| Crystal | Space group | Case | Theory | Remark | Result | lab value |
|---|---|---|---|---|---|---|
| CuIn | No. 123 | - | PBE | - | D(E) averaged from about 0.2 eV below to about 0.2 eV above EF 0.364 states/eV per atom | - |
| hcp Ru | P63/mmc | at 8 GPa | GFN1-xTB (tight binding) | - | lowest optical phonon frequency at Γ (imaginary shown as negative) 170.3 1/cm | - |
| cubic perovskite cesium lead fluoride | - | -1.5% biaxial strain in the (001) plane | PBE | doubtful | lowest optical phonon frequency at Γ (imaginary shown as negative) -50.49 1/cm | - |
| AuTe2I | No. 51 | -3% biaxial strain in the (001) plane | PBEsol | - | average volume per atom 29.1 A^3/atom | unstrained AuTe2I (Pmma): volume 30.24 Å³/atom (diffraction) |
| Al3B5N8 | No. 25 | at 1.5 GPa | LDA | - | average volume per atom 9.4 A^3/atom | - |
| TbIn2Ga | Fm-3m | - | MACE-MPA-0 (machine-learned potential) | - | formation energy per atom -0.15 eV/atom | - |
| sodium chloride | - | - | r²SCAN | without LO-TO splitting | ω_max(Γ) 179 1/cm | NaCl (Fm-3m): highest zone-centre phonon 164 cm⁻¹ (film, far-infrared transmission) |
| HfN | P63/mmc | - | PBEsol | without LO-TO splitting | ω_max(Γ) 672 1/cm | - |
| Ru2WVO8 | No. 65 | - | r²SCAN | - | theoretical density 7.489 g/cm³; mean nearest-neighbour (NN) spacing 1.925 Å; unit-cell parameter a 6.647 Å; b-axis length 6.671 Å; c-axis length 5.650 Å; average distance from the Ru site to its 6 nearest neighbors 2.009 Å | - |
| MnBi2Te4 | R-3m | - | LDA | - | largest on-site spin moment 4.178 μB | ordered moment 4.04 μB (for Mn, 10 K, neutron powder diffraction) |
| MgNiMn3O8 | No. 166 | - | PBE+U | - | magnetic moment 0.00 μB/atom | - |
| rhombohedral boron nitride | - | - | HSE06@PBE | - | theoretical energy band gap 5.36 eV | optical gap 5.95 eV (3-layer polytype, 8 K, micro-photoluminescence) |
| CsRbFCl | P4mm | +0.5% uniaxial strain along [110] | PBE | - | E_strain 0.041 meV atom⁻¹; σ (uniaxial, tension positive) 0.132 GPa | - |
| ScInN2 | No. 12 | - | LDA | - | formation energy per atom -1.18 eV/atom | - |
| La2NiLiSb4 | No. 115 | -1% biaxial strain in the (100) plane | MACE-MPA-0 (machine-learned potential) | - | E_strain 1.773 meV atom⁻¹; mean in-plane stress (negative in compression) -1.131 GPa | - |
| HfTiS4 | P-3m1 | -2% biaxial strain in the (0001) plane | PET-OMat-S+D3(BJ) (machine-learned potential) | - | lowest optical phonon frequency at Γ (imaginary shown as negative) 36.66 1/cm | - |
| Mo3InTe3 | No. 176 | - | PBE | - | unit-cell parameter a 9.637 Å; c-axis length 4.604 Å; theoretical density 7.044 g/cm³; mean nearest-neighbour (NN) spacing 2.869 Å; distance from molybdenum to the closest atom in its first coordination shell 2.653 Å; longest Mo bond length in the first coordination shell 2.888 Å | a = 9.342 Å |
| Sc2TiBiO6 | No. 146 | - | SevenNet-0 (machine-learned potential) | - | bulk modulus 131 GPa | - |
| SbBN2 | No. 164 | - | optB86b-vdW | doubtful | average electron effective mass 0.58 m0 | - |
| antifluorite rubidium sulfide | - | at 3 GPa | HSE06@PBE | - | theoretical direct band gap 3.935 eV | - |
| divanadium hydride | No. 12 | - | PBE | - | distance from hydrogen to the closest atom in its first coordination shell 1.799 Å; longest H bond length in the first coordination shell 1.799 Å | - |
| chalcopyrite InGaP2 | - | +1.5% biaxial strain in the (001) plane | GFN1-xTB (tight binding) | - | average volume per atom 24.4 A^3/atom | - |
| diopside (CaMgSi2O6) | C2/c | -1% biaxial strain in the (001) plane | r²SCAN | - | unit-cell parameter a 9.653 Å; b-axis length 8.821 Å; c-axis length 5.269 Å; theoretical density 3.326 g/cm³; mean nearest-neighbour (NN) spacing 1.726 Å; distance from oxygen to the closest atom in its first coordination shell 1.588 Å | CaMgSi2O6 (C2/c): a = 9.743, b = 8.923, c = 5.251 Å (on the paper's own axes); unstrained CaMgSi2O6 (diopside, C2/c): density 3.3 g/cm³ (approximate value) |
| CoV2RuO6 | No. 146 | +2% biaxial strain in the (0001) plane | PBEsol | - | average volume per atom 9.5 A^3/atom | - |
| Ga2AlPAs2 | No. 44 | - | PBE | - | lowest optical phonon frequency at Γ (imaginary shown as negative) 79.49 1/cm | - |
| Mo4STe7 | No. 6 | - | rev-vdW-DF2 | - | theoretical energy band gap 0.54 eV | - |
| omeiite (OsAs2) | Pnnm | +1.5% biaxial strain in the (010) plane, other dimensions held | MACE-MPA-0 (machine-learned potential) | - | lowest optical phonon frequency at Γ (imaginary shown as negative) 113.0 1/cm | - |
| titanium(III) oxide | No. 166 | at 1.5 GPa | GLLB-SC | - | theoretical direct band gap 1.960 eV | - |
| Fe2CoPt | No. 187 | - | PBEsol | - | D(E) averaged from about 0.2 eV below to about 0.2 eV above EF 1.148 states/eV per atom; Fermi velocity averaged over the Fermi surface 2.507 10⁵ m/s; spin polarisation in the vicinity of the Fermi level -62.38 %; largest on-site spin moment 2.629 μB | - |
| PbSrZr2O6 | No. 38 | - | LDA | - | hole effective mass (harmonic mean over directions) 1.496 m0; relative energy vs. the Cmmm polymorph 15.43 meV atom⁻¹ | - |
| Sr2NiWS6 | No. 225 | - | PBEsol | - | D(E) averaged from about 0.2 eV below to about 0.2 eV above EF 0.469 states/eV per atom | - |
| lithium tetrachlorogallate | No. 12 | -1.5% uniaxial strain along [010] | PBE+D3(BJ) | - | average volume per atom 20.9 A^3/atom | - |